Simulation summary

Compound  Space group  Case  expt.  Theory  Remark  Result
Ti3Ir2PdGaAl2  Amm2  -  -  PET-MAD-S 1.6 (machine-learned potential)  without LO-TO splitting  top optical phonon 356 cm⁻¹
cobalt antimony sulfide  P21/c  -  -  PBEsol  -  density of states within about 0.4 eV of the Fermi level 0.295 states/eV per atom
Cu2MnSiS3Se  Cm  -  -  optPBE-vdW  -  largest spin moment on one atom 4.172 μB
Rh5Pt  Cmmm  -  -  HSEsol  -  computed band gap 0.00 eV
PuSn2  Cmmm  -  -  PBEsol+SOC  -  density of states within about 0.4 eV of the Fermi level 1.893 states/eV per atom; largest spin moment on one atom 4.841 μB; largest orbital moment on one atom, in size 2.328 μB
carbon dioxide  P42/mnm  started as P41212  -  RPA@r²SCAN  -  energy of formation -1.38 eV per atom
Ba3Mo2O9  R-3m  -  -  HSE06  -  energy of formation -2.60 eV per atom
K2LiGaF6  Fm-3m  -  -  PBEsol  doubtful  hole mass (harmonic mean over directions) 2.690 m_e
BiSb3P4Se4  P1  -  -  r²SCAN+D3(BJ)  doubtful  static permittivity 13.1
TaZn7  Fm-3m  -  -  PBEsol  -  bulk modulus 112 GPa
SrCu2PbSb2  P-3m1  -  -  PET-MAD-S 1.6 (machine-learned potential)  without LO-TO splitting  top optical phonon 187 cm⁻¹
SbSeO  I4/mmm  on the lattice of SbSO  -  PBEsol  -  density of states within about 0.2 eV of the Fermi level 0.134 states/eV per atom
Cu2HgSnSe4  Pmm2  -  Cu2HgSnSe4 (I-42m): volume = 24.25 Å³/atom (diffraction)  r2SCAN  -  volume 24.9 Å³ per atom
molybdenum mononitride  P63/mmc  -  MoN (P63mc): volume = 10.01 Å³/atom (diffraction)  PET-OMat-S (machine-learned potential)  -  volume 10.1 Å³ per atom
Ca4ZnCu5Al2  Amm2  -  -  HSE06  doubtful: it includes the strain energy of another functional's geometry  energy of formation -0.19 eV per atom
GaNbO4  C2/m  +1.5% uniaxial strain along [100], other dimensions held  -  LDA  -  computed band gap 3.58 eV
C7BrF4N  Pna21  -  -  r²SCAN+D3(BJ)  -  computed band gap 3.52 eV
Cs3KRb2Se6  Imm2  -  -  PBEsol  -  volume 43.4 Å³ per atom
TiMnRuAl  F-43m  spins parallel  -  PBEsol  -  largest spin moment on one atom 1.916 μB; density of states within about 0.4 eV of the Fermi level 0.835 states/eV per atom; spin polarisation near the Fermi level -76.99 %
ZnSnSe3  R-3  -  -  LDA  -  computed smallest direct gap 0.323 eV
TaRh2Al5  Cm  -  -  PET-OMAD-S (machine-learned potential)  -  volume 14.8 Å³ per atom
TaRuFeAl  F-43m  -  -  HSE06  -  mean electron mass 0.24 electron masses
Na2MnSiSe4  P-4  -  -  optB88-vdW  -  computed smallest direct gap 1.235 eV
EuCuAs  I41md  -  -  r2SCAN  -  energy of formation -0.98 eV per atom